DFT results

| Crystal | Symmetry | Case | Functional | Remark | Result | observed |
|---|---|---|---|---|---|---|
| ordered W0.75Mo0.25S2 | P-6m2 | - | r²SCAN | - | theoretical band gap 1.02 eV | W0.75Mo0.25S2 (alloy, P63/mmc): optical gap = 1.9 eV (1 layer, reflectance contrast at room temperature) |
| Sc5SiS4 | I4/m | interstitial Cl | r²SCAN | - | volume that one added Cl atom takes up 32.3 Å³; change of the cell's net moment with one Cl atom added 0.00 μB | - |
| Ge3TeSe2 | P3m1 | - | HSEsol | - | theoretical band gap 0.61 eV | - |
| Pt2MnAl (213) surface | I4/mmm | - | r²SCAN | - | surface energy 1.70 J/m² | - |
| La2Te4O11 | C2/c | - | r²SCAN | - | shear modulus 31 GPa; Young's modulus 77 GPa | - |
| Ni15InSi8O32 | Cm | - | r2SCAN+U | - | density 5.40 g/cm³; energy above competing phases 51 meV/atom | - |
| TaTc (110) surface | Pm-3m | - | r²SCAN | - | surface energy 3.23 J/m² | - |
| monoclinic sodium antimony disulfide | - | - | r2SCAN, without spin-orbit coupling, over all directions | - | mean electron mass 0.44 electron masses | - |
| Y3BiO7 (011) surface | Cmcm | - | r²SCAN | - | surface energy 0.89 J/m² | - |
| Ag2HgGeSe4 (103) surface | I-4 | - | r2SCAN+rVV10 | - | surface energy 0.43 J/m² | - |
| monoclinic double perovskite Sr2SmNbO6 | - | - | r²SCAN | - | volume 14.5 Å³ per atom | - |
| Ta2MoS6 | P63/m | - | r2SCAN+rVV10 | - | exfoliation energy 23.5 meV/Å²; exfoliation energy without the dispersion term 4.44 meV/Å² | - |
| Ni2MnGa | Fm-3m | - | r²SCAN | - | mean energy of a set of vacancies 0.66 eV | - |
| Cd15NiSi16N32 | P1 | - | r²SCAN | the magnetic order is undecided | largest atomic moment 1.55 μB; magnetisation 0.03 T; lead of parallel spins over the best other order 0.0 meV per magnetic atom | - |
| SnMoO4 | I41md | neutral O vacancy | r²SCAN | - | change of the net moment by a vacancy 0.00 μB | - |
| cesium sodium gadolinium chloride double perovskite (110) surface | - | - | r²SCAN | - | surface energy 0.22 J/m² | - |
| GdAl4 | Imma | - | r²SCAN | - | bulk modulus 79 GPa | - |
| HfIrCu | Cmcm | (021) surface | r²SCAN | - | work function 3.72 eV | - |
| B2 LaZn (221) surface | - | - | r2SCAN+rVV10 | perhaps lowered by a distortion | surface energy 1.12 J/m² | - |
| RbInMo2O8 | P-3m1 | - | HSE06 | - | net moment 0.00 μB per atom | - |
| magnesium antimonate (MgSb2O6) | P42/mnm | gap: HSE06, wavelength: 589, thickness: 500 | r2SCAN with independent particles and HSE06's gap, at 589 nm | - | refractive index at 589 nm, if that lies below the direct gap 1.91; birefringence at 589 nm, if that lies below the direct gap 0.078 | - |
| Cu8Pt(BC4N4)7(CN)4 | P-42m | - | r²SCAN | the magnetic order is undecided | net moment 0.01 μB per atom | - |
| Mo5GeB2 | I4/mcm | - | r²SCAN | - | net moment 0.00 μB per atom | - |
| CuCdVO4 | Cmcm | - | DD-RSH-CAM with spin-orbit coupling | - | theoretical excess of the least direct gap over the band gap by DD-RSH-CAM 0.08 eV | - |